When tetragonal Co2Rh (space group I4/mcm) is calculated with vdW-DF-C09, the density of states within about 0.2 eV of the Fermi energy is 1.294 states/eV per atom, the spin polarization P close to the Fermi level is -33.89 % and the max. atomic spin moment ms is 1.712 μ_B.
We ran PBE on tetragonal HfO6SnSr2 (space group P4/mmm) (at 2 GPa) and found that its average volume per atom is 13.9 Å³ per atom.
When rock-salt LaAs (space group Fm-3m) is calculated with revPBE, the average volume per atom is 30.2 Å³ per atom. When it is measured, the volume is 28.72 Å³/atom (diffraction).
When hcp silver is calculated with LDA, the density of states within about 0.2 eV of the Fermi energy is 0.285 states/eV per atom and the average band velocity magnitude at EF is 12.91 10⁵ m/s.